Calculated properties

## tetragonal InAgGeS4 (space group I-4, No. 82)
RPA@r2SCAN results
remark: doubtful: it includes the strain energy of another functional's geometry
formation energy from the elements: -0.57 eV per atom

## rhombohedral ordered AlAs0.2Sb0.8 (space group R3m, No. 160), uniaxial [1-100] strain of +3%, laterally clamped
r2SCAN results
E_strain: 8.265 meV atom⁻¹
uniaxial stress (+ tensile, − compressive): 3.072 GPa

## MoWIrCu (space group F222)
LDA results
remark: doubtful: it includes the strain energy of another functional's geometry
excess enthalpy over a mechanical mixture of I4/mmm W2IrCu and I4/mmm Mo2IrCu: -4.721 meV atom⁻¹

## rhombohedral MgBaC2O6 (space group R-3, No. 148)
RPA@r2SCAN results
formation energy from the elements: -2.33 eV per atom
experiment: MgBaC2O6 (R-3c): formation enthalpy = -2351 kJ/mol (298.15 K, temperature dependence of the solubility product)